orthorhombic SiS2 (space group Ibam), -4.5% biaxial strain in the (010) plane, other dimensions held by HSE06+D3 → threshold energy for strong absorption (10 per micrometer) 5.154 eV, R(589 nm) 12.57 %, refractive index at 589 nm 2.098, absorption index k at 589 nm 0.000, refractive index at 193 nm 2.830, absorption index k at 193 nm 0.336
WCaF₆ (space group #225) by MS2 (remark: doubtful: it includes the strain energy of another functional's geometry) → formation energy per atom -2.7 eV atom⁻¹
TaV2Rh3Ni6 (space group C2/m) by HSE → cell volume per atom 12 Å3/atom
RuW (space group #51) by GGA-PBEsol → DOS near EF (about ±0.2 eV) 1.037 states/eV per atom, average band velocity magnitude at EF 3.849 10⁵ m/s, Voigt–Reuss–Hill shear modulus 102.4 GPa, isotropic Young's modulus in the Voigt–Reuss–Hill (VRH) scheme 278.2 GPa, Hill-averaged Poisson ratio 0.358, vL (polycrystal) 5.334 km s⁻¹
Al₂In₂PAs₃ (space group #65), under 2 GPa by r²SCAN → maximum distance from In to its first-shell neighbors 2.731 Å, change in cell volume -2.271 %
PdBaF₅ (space group #71), ε_biax = +1% in the (001) plane by WC → theoretical band gap 0.0 eV
CdBa₂S₃ (space group #62) by r²SCAN → a-axis lattice constant 8.985 Å, b lattice parameter 4.367 Å, unit-cell parameter c 17.38 Å, crystal density 4.707 g cm⁻³, average nearest-neighbor distance ⟨dNN⟩ 2.757 Å; vs experiment: a = 8.915, b = 4.336, c = 17.244 Å (on the paper's own axes)
AuBa₂O₂F (space group #166) by SevenNet-0 (machine-learned potential) (remark: without LO-TO splitting) → top zone-centre optical mode 564 1/cm
Mn2AlAu (space group P4/mmm) by PET-OMat-S (machine-learned potential) → formation energy per atom -0.2 eV atom⁻¹
MgPo (space group #216) by PBEsol+SOC → directionally averaged hole effective mass (harmonic mean) 0.074 m_e
Ga₂PdSc₂ (space group #127) by SCAN → DOS near EF (about ±0.2 eV) 0.598 states/eV per atom
ZnCrTi₂ (space group #123) by GGA-PBEsol → DOS near EF (about ±0.2 eV) 0.958 states/eV per atom, average band velocity magnitude at EF 2.830 10⁵ m/s, Voigt–Reuss–Hill shear modulus 43.91 GPa, isotropic Young's modulus in the Voigt–Reuss–Hill (VRH) scheme 119.5 GPa, elastic stiffness constant C11 231.1 GPa, elastic stiffness constant C12 118.3 GPa
Sb₂SO₆ (space group #68) by SevenNet-l3i5 (machine-learned potential) → formation energy per atom -1.2 eV atom⁻¹
MgCd3SeTe3 (space group R3m) by PET-OMAD-S (machine-learned potential) → bulk modulus K 41 GPa
AlPO₄ (space group #4) by GGA-PBEsol → energy relative to the P6422 phase -7.63 meV atom⁻¹
AlNi₆Se₂ (space group #107) by r²SCAN → formation energy per atom -0.4 eV atom⁻¹